{"compound": "P-62m SrP (10-10) contacted by P4/mmm TiAl (110)", "method": "r²SCAN+rVV10 with HSE06 band edges", "remark": "this method failed a lab check: a barrier's change between two metals on one substrate", "barrier height ΦBn [eV]": 0.139, "barrier height ΦBp [eV]": 0.996}
{"compound": "P63/mmc Pt2Si3 (0001) deposited on C2/m Ni3Sn4 (100), fit 4", "method": "r²SCAN+rVV10", "minimum atom–atom distance between film and substrate [Å]": 2.20, "work function of the film minus that of the substrate [eV]": 0.169}
{"compound": "P21/m Ta2Se3 (10-1) deposited on P42/mnm TaO2 (100)", "method": "r²SCAN+rVV10", "work of interfacial separation [J/m2]": 0.497, "minimum atom–atom distance between film and substrate [Å]": 2.30, "work function of the film minus that of the substrate [eV]": -0.0307}
{"compound": "Fm-3m CdF2 (110) on Fddd Sc2Se3 (001)", "method": "r²SCAN+rVV10 with HSE06 band edges", "band offset VBM(film) − VBM(substrate) [eV]": -4.84, "band offset CBM(film) − CBM(substrate) [eV]": -0.861}
{"compound": "hexagonal Y7Rh3", "space_group": "P63mc, hexagonal", "method": "DFT (r2SCAN)", "shear modulus [GPa]": 23, "Young's modulus E [GPa]": 60}
{"compound": "gupeiite (triiron silicide)", "method": "DFT (r2SCAN)", "volume [A^3/atom]": 11, "measured": "volume = 11.34 Å³/atom (diffraction)"}
{"compound": "Fm-3m Pt (110) deposited on R-3m NaInSe2 (10-14)", "method": "r²SCAN+rVV10", "minimum atom–atom distance between film and substrate [Å]": 2.45, "interface dipole barrier [eV]": 1.52}
{"compound": "P-31m Ta2N (10-10) deposited on Fm-3m CaF2 (110)", "method": "r²SCAN+rVV10", "remark": "this method failed a lab check: work of separation", "work of interfacial separation [J/m2]": 1.13}
{"compound": "Er contact on Ga2AsSb (001)", "method": "r²SCAN with HSE06 band edges", "remark": "this method failed a lab check: a barrier's change between two contacts on one III–V crystal; this method failed a lab check: a barrier's change between two nitrides or other such compounds on Si or Ge; 4f levels left out", "barrier height ΦBn [eV]": 0.112, "barrier height ΦBp [eV]": 0.299}
{"compound": "P-3m1 MgI2 (0001) deposited on C2/c BiVO4 (010)", "method": "r²SCAN+rVV10", "work of interfacial separation [J/m2]": 0.253, "minimum atom–atom distance between film and substrate [Å]": 3.26, "interface dipole barrier [eV]": -0.288}
{"compound": "P41212 TeO2 (100) contacted by P4/mmm TiAl (110)", "method": "r²SCAN+rVV10 with HSE06 band edges", "remark": "this method failed a lab check: a barrier's change between two metals on one substrate", "barrier height ΦBn [eV]": 1.67, "barrier height ΦBp [eV]": 2.46}
{"compound": "SiH/GeH bilayer", "method": "r²SCAN+rVV10", "interface binding energy [meV/Å^2]": 5.35, "interlayer distance [Å]": 1.97, "interfacial dipole step ΔV [eV]": -0.0256}
{"compound": "B in Cu at 650 K", "method": "DFT (r2SCAN)", "free energy of grain boundary segregation [eV]": -1.43, "segregation energy at the most favorable site [eV]": -1.69, "misfit volume ΔV [Å^3]": 10.3}
{"compound": "HfNI/antimonene bilayer", "method": "r²SCAN+rVV10", "interface binding energy [meV/Å^2]": 12.5, "interlayer distance [Å]": 3.86, "interfacial dipole step ΔV [eV]": -0.145}
{"compound": "Pm-3m TbMg(110) on F-43m CdSe(110)", "method": "r²SCAN+rVV10", "remark": "this method failed a lab check: work of separation", "work of interfacial separation [J/m2]": 1.78}
{"compound": "I41/amd ScPO4 (110) on P42/mnm TiO2 (100), fit 2", "method": "r²SCAN+rVV10 with HSE06 band edges", "band offset VBM(film) − VBM(substrate) [eV]": -0.790, "band offset CBM(film) − CBM(substrate) [eV]": 2.54}
{"compound": "Pa-3 MgTe2 (110) deposited on F-43m AlAs (110)", "method": "r²SCAN+rVV10", "work of interfacial separation [J/m2]": 0.817, "minimum atom–atom distance between film and substrate [Å]": 2.70, "interface dipole barrier [eV]": -0.199}
{"compound": "Ni(111) on TiO2(101) (anatase structure)", "method": "r²SCAN+rVV10", "interfacial distance [Å]": 1.62}
{"compound": "BiTeI/WSe2 bilayer", "method": "HSE06 with r²SCAN's spin-orbit shift", "calculated band gap of the bottom layer [eV]": 1.72, "calculated band gap of the top layer [eV]": 1.17}
{"compound": "C2/c BiO2 (001) on I4/mmm CaO2 (001), fit 2", "method": "r²SCAN+rVV10 with HSE06 band edges", "band offset VBM(film) − VBM(substrate) [eV]": -1.04, "band offset CBM(film) − CBM(substrate) [eV]": -3.84}
{"compound": "In0.5625Al0.4375As/In0.3125Ga0.6875As on In0.5625Al0.4375As(110)", "method": "HSE06 + SOC", "band offset CBM(second layer) − CBM(first layer) [eV]": -0.495, "band offset VBM(first layer) − VBM(second layer) [eV]": -0.301, "calculated band gap of the first layer [eV]": 1.28, "calculated band gap of the second layer [eV]": 0.488}
{"compound": "Al0.0625Ga0.9375As/Al0.9375Ga0.0625As grown on GaAs(001)", "method": "HSE06 + SOC", "band offset CBM(second layer) − CBM(first layer) [eV]": 0.0848, "band offset VBM(first layer) − VBM(second layer) [eV]": 0.510, "calculated band gap of the first layer [eV]": 1.37, "calculated band gap of the second layer [eV]": 1.97}
{"compound": "Fm-3m Rb2SnCl6 (110) deposited on F-43m ZnSe (110)", "method": "r²SCAN+rVV10", "work of interfacial separation [J/m2]": 0.105, "minimum atom–atom distance between film and substrate [Å]": 2.68, "interface dipole barrier [eV]": -0.428}
{"compound": "Fm-3m TbTe (100) deposited on Im-3m V (100)", "method": "r²SCAN+rVV10", "work of interfacial separation [J/m2]": 2.23, "minimum atom–atom distance between film and substrate [Å]": 2.80, "work function of the film minus that of the substrate [eV]": -0.290}